formula, space group, system, theory, remark, result, expt.
orthorhombic Hf₂ZrWN₄, No. 25, -, DFT (PBEsol), -, intrinsic resistivity at 300 K 35 μΩ cm, -
monoclinic In₂ZnSnN₄, No. 6, -, HISS, -, theoretical minimum direct band gap 1.444 eV, -
SbSBr, C2/m, at 2 GPa, MACE-MPA-0+D3(BJ) (machine-learned potential), -, lowest optical phonon frequency at Γ (imaginary shown as negative) 61.80 cm⁻¹, -
SrF2, Pnma, -, DFT (r2SCAN), -, volume 15 Å3/atom, SrF2 (Fm-3m): volume = 16.26 Å³/atom (diffraction)
orthorhombic Sn₂Ge₄SiC, No. 42, -, GFN1-xTB (tight binding), without LO-TO splitting, highest phonon wavenumber at q = 0 (without LO–TO splitting) 505 cm⁻¹, -
hexagonal BaAgP, No. 194, -, hybrid DFT (HSE06), -, theoretical minimum direct band gap 1.131 eV, -
tetragonal In₂BP₃, No. 119, -, DFT (PBEsol), -, formation energy per atom 0.1 eV per atom, -
Ba2RhPd, R3m, +1.5% uniaxial strain along [1-100], DFT (r2SCAN), -, average Poisson strain -0.476 %, -